First-principles data

| Crystal | Symmetry | Case | lab value | Functional | Atomic volume [A^3/atom] |
|---|---|---|---|---|---|
| Sr₂CaGa₃Si₃H₃ | R3, no. 146 | - | - | DFT-PBEsol | 18 |
| ordered Cd₀.₅Hg₀.₅Te | R3m, no. 160 | - | - | MACE-MPA-0 (machine-learned potential) | 37 |
| Ni₂Ga | P6₃/mmc, no. 194 | - | - | DFT-PBE | 12 |
| Ga₇P₆As | Imm2, no. 44 | under uniaxial strain of -1% in the [100] direction | - | GFN1-xTB (tight binding) | 23 |
| Hf₂CS₂ | I4/mmm, no. 139 | - | - | r²SCAN+D3(BJ) | 20 |
| GdPtHgAg | F4̄3m, no. 216 | - | - | DFT-PBE | 21 |
| Li₂MgPb | P6₃/mmc, no. 194 | - | Li2MgPb (Fm-3m): volume 19.49 Å³/atom (diffraction) | MACE-MPA-0 (machine-learned potential) | 23 |
| WC-type WN | - | - | volume 10.23 Å³/atom (diffraction) | DFT-PBEsol | 10 |
| Mg₃S₂Se | P3m1, no. 156 | - | - | DFT (LDA) | 23 |
| HfGeO₄ | R3̄m, no. 166 | - | HfGeO4 (I41/a): volume 10.34 Å³/atom (diffraction) | DFT-r2SCAN | 10 |
| ordered Cd₀.₈Hg₀.₂Te | R3m, no. 160 | - | - | PET-MAD-S 1.6 (machine-learned potential) | 35 |
| B20 CoGe | - | under 10 GPa | - | DFT-PBE | 12 |
| Ti₃NbCo₁₂ | Cmmm, no. 65 | - | - | LAK | 12 |
| WC-type MoP | - | -0.8% equibiaxial strain in (0001) | unstrained MoP (P-6m2): volume 14.35 Å³/atom (diffraction) | DFT-r2SCAN | 14 |
| cubic SrNbO₃ | - | - | SrNbO3 (Pnma): volume 13.07 Å³/atom (diffraction) | optB86b-vdW | 13 |
| AuCu₂Sn | Pmmn, no. 59 | - | - | DFT-PBEsol | 15 |
| ordered Mg₀.₂₅Zn₀.₇₅O | Pmm2, no. 25 | under uniaxial strain of -1.6% in the [100] direction | - | DFT-PBEsol | 12 |
| HfMoN2 | P3m1 | -1.6% biaxial strain in the (0001) plane | - | DFT-PBEsol | 10 |
| PbZrO₃ | Amm2, no. 38 | - | volume 14.36 Å³/atom (diffraction) | DFT-r2SCAN | 15 |
| RhCo2 | P-3m1 | - | - | DFT-PBE | 12 |
| Cd2STe | C2/m | - | - | PET-OMat-S (machine-learned potential) | 25 |
| SiO₂ | P6₃22, no. 182 | - | SiO2 (P3221): volume 12.55 Å³/atom (diffraction) | r²SCAN+D3(BJ) | 15 |
| PtCoO₂ delafossite | - | - | - | DFT-PBEsol | 10 |
| CaIn | Pm-3m | - | - | DFT-PBE | 29 |